Calculated properties

PBE run on tetragonal TiSiO4 (titanium orthosilicate) in I-4 (remark: without LO-TO splitting) finished: highest optical phonon frequency at Γ = 1054 1/cm
r2SCAN+rVV10 run on trigonal MoVSSe3 in P3m1, biaxial ε∥ = -1%, (0001) plane finished: total magnetic moment per atom = 0.15 μB per atom
GLLB-SC run on rhombohedral Ba3AsPO8 in R3m, +4.5% uniaxial deformation along [0001] (remark: doubtful) finished: directional harmonic mean hole mass ⟨1/mh*⟩⁻¹ = 3.470 m₀
LDA run on orthorhombic ordered BaZr0.5Ti0.5O3 in Pmm2 finished: computed band-gap energy = 2.26 eV; vs lab value: BaZr0.5Ti0.5O3 (alloy, Pm-3m): band gap = 3.3 eV (diffuse reflectance)
PBEsol run on SrLa in P-6m2 finished: D_calc = 4.543 g/cm³, average distance from each atom to its closest neighbor = 3.855 Å, lattice parameter along the a axis = 3.855 Å, lattice parameter c = 6.434 Å, closest interatomic contact involving lanthanum = 3.855 Å
r²SCAN run on MgAl2Se4, two-dimensional structure finished: conduction band minimum below the vacuum level = 3.20 eV
MACE-MPA-0 (machine-learned potential) run on inverse spinel MgGa2O4 in Imma, -2.4% uniaxial strain along [010] finished: V/N = 10.4 Å³ per atom
PBE+D3(BJ) run on tetragonal CaSe2 in I4/mmm, under uniaxial strain of +3% in the [001] direction, other dimensions fixed finished: softest optical mode frequency at q = 0 (negative if unstable) = 35.14 1/cm
revPBE run on tetragonal Pb2SnTiO6 in P4/mmm finished: computed band-gap energy = 1.87 eV
revTPSS run on AlSb in F-43m, at 4.5 GPa (remark: without LO-TO splitting) finished: highest optical phonon frequency at Γ = 337 1/cm; vs lab value: AlSb (F-43m) at ambient pressure: highest zone-centre phonon = 319 cm⁻¹ (infrared reststrahlen reflectivity)
HSE06+D3(BJ) run on cubic Mg2Pb (dimagnesium plumbide) in Fm-3m, external pressure of 3 GPa finished: computed band-gap energy = 0.29 eV
PBEsol run on zinc-blende ZnS, +2.4% uniaxial deformation along [111] finished: lattice parameter along the a axis = 5.382 Å, D_calc = 4.154 g/cm³, average distance from each atom to its closest neighbor = 2.326 Å, shortest bond length from Zn to its first coordination sphere = 2.326 Å, distance from zinc to the furthest atom in its first coordination sphere = 2.344 Å, mean transverse strain ε_trans = -0.562 %; vs lab value: unstrained ZnS (cubic, F-43m): density = 4.087 g/cm³ (298 K); unstrained ZnS (zinc blende, F-43m): a = 5.42 Å (300 K)
PBE+D3(BJ) run on monoclinic Bi3SbSeTe5 in Cm finished: V/N = 32.2 Å³ per atom
PBEsol run on rock-salt InAs in Fm-3m finished: average DOS within approximately ±0.2 eV of the Fermi level = 0.565 states/eV per atom, average Fermi velocity = 8.501 10⁵ m/s, shear modulus (VRH average) = 28.42 GPa, Young's modulus E in the Hill approximation = 75.39 GPa, C11 = 151.8 GPa, C12 = 32.50 GPa; vs lab value: InAs (F-43m): shear modulus = 28 GPa, Young's modulus = 74 GPa
SevenNet-l3i5 (machine-learned potential) run on rhombohedral ordered Hg0.5Cd0.5O in R3m, same cell size and shape as HgZnO2 finished: softest optical mode frequency at q = 0 (negative if unstable) = -53.63 1/cm
EAM (force field) run on orthorhombic Fe2CoPtNi4 in Pmm2, under uniaxial strain of +4.5% in the [010] direction, other dimensions fixed finished: ΔE vs. the undeformed cell = 14.32 meV atom⁻¹, axial stress under uniaxial loading (tensile positive) = 8.539 GPa
PBEsol run on MgLaScO4 in I4mm, at 2 GPa finished: V/N = 11.9 Å³ per atom
PET-OMAD-S (machine-learned potential) run on orthorhombic Sn2Si5Ge7 in Imm2, ordering with Imm2 symmetry, 29% of pairs unlike finished: softest optical mode frequency at q = 0 (negative if unstable) = 38.24 1/cm
HSE06@PBE run on rhombohedral ordered Cs0.75Rb0.25Cl0.25I0.75 in R-3m finished: computed band-gap energy = 4.71 eV
PBEsol run on W2MoS4Se2, sheet finished: directional harmonic mean hole mass ⟨1/mh*⟩⁻¹ = 0.497 m₀
PBE0 run on ScGe2SbTe5 in P3m1, +1% uniaxial strain along [11-20], other dimensions held finished: computed band-gap energy = 1.25 eV
MACE-MPA-0 (machine-learned potential) run on orthorhombic AuCuO in Cmme (remark: doubtful: it relaxed to a cell whose proportions differ from the given one's by over 8%) finished: V/N = 15.4 Å³ per atom
r²SCAN run on monoclinic Ru3NiGeSi3 in Pm finished: V/N = 13.4 Å³ per atom
GW (G₀W₀@PBE) run on rhombohedral InAlO3 in R-3c finished: computed band-gap energy = 3.65 eV
LAK run on monoclinic CdMnSe2 in Cm finished: largest atomic spin magnetic moment = 4.356 μB
PBEsol run on trigonal In3NAs2 in P3m1 finished: average DOS within approximately ±0.2 eV of the Fermi level = 0.133 states/eV per atom
PET-OMAD-S (machine-learned potential) run on orthorhombic WSn3O8 in Pmmm, biaxial ε∥ = +1%, (100) plane finished: V/N = 12.3 Å³ per atom
MACE-MPA-0 (machine-learned potential) run on rhombohedral ordered Ga0.5Al1.5O3 in R3, +3% [11-20]/[1-100] shear strain finished: ΔE vs. the undeformed cell = 3.361 meV atom⁻¹, σ_shear = 3.976 GPa
SevenNet-0 (machine-learned potential) run on LaScHf2O7 in C2/c, C2 order with 33% unlike pairs finished: V/N = 16.6 Å³ per atom
PBE run on monoclinic HfCrO5 in Pm (remark: doubtful) finished: Cr-site bond length averaged over the 6 nearest neighbours = 1.878 Å
PBEsol run on hexagonal ordered Sn0.5Ge0.5 in P63mc finished: V/N = 28.5 Å³ per atom
PBEsol run on Cu8O3S in P-42m, +2% uniaxial strain along [110], other dimensions held finished: directional harmonic mean hole mass ⟨1/mh*⟩⁻¹ = 0.369 m₀, axial stress under uniaxial loading (tensile positive) = 2.185 GPa